PBE gives MgS (space group Pm-3n) a density of 1.65 g/cm³, an energy above competing phases of 81 meV/atom and a cohesive energy of 3.64 eV/atom. When MgS (Fm-3m) is measured, the density is 2.7 g/cm³ and the cohesive energy is 185 kcal/mol (298 K).
the learned potential PET-OMat, at its own relaxed structure and not DFT's gives HoScO3 (space group Cmcm) a volume in a learned potential, at its own relaxed structure of 12.04 Å³ per atom, a formation energy in a learned potential, at its own relaxed structures of -3.513 eV per atom and an energy above rivals in a learned potential, at its own relaxed structures of 72 meV per atom. In the lab, HoScO3 (Pnma) shows a volume of 12.26 Å³/atom (diffraction).
PBE predicts that Mn7Ge2 (space group P-3m1) has a largest atomic moment of 2.55 μB, a magnetisation of 0.47 T, a size of the spin polarisation at Fermi level of 69 % and a lead of parallel spins over the best other order of 7 meV per magnetic atom.
r2SCAN+rVV10 predicts that monoclinic GdPbCsS4 (space group P21, monoclinic) has a net moment of 0.00 μB/atom.
r2SCAN predicts that monoclinic RbLiMoO4 (rubidium lithium molybdate) (space group Cm, monoclinic) has an energy of formation of -2.31 eV/atom.
r2SCAN gives tetragonal TbO(OH) (terbium oxyhydroxide) (space group P-421m, tetragonal) an energy of formation of -2.88 eV/atom.
r2SCAN+rVV10 predicts that MgCd(BF4)F3 (space group R-3) has a density of 4.00 g/cm³ and a cohesive energy of 4.71 eV/atom.
GW (G0W0 from r2SCAN) predicts that orthorhombic K2S3 (potassium trisulfide) (space group Cmc21, orthorhombic) (start: r²SCAN) has a calculated band gap of 3.30 eV.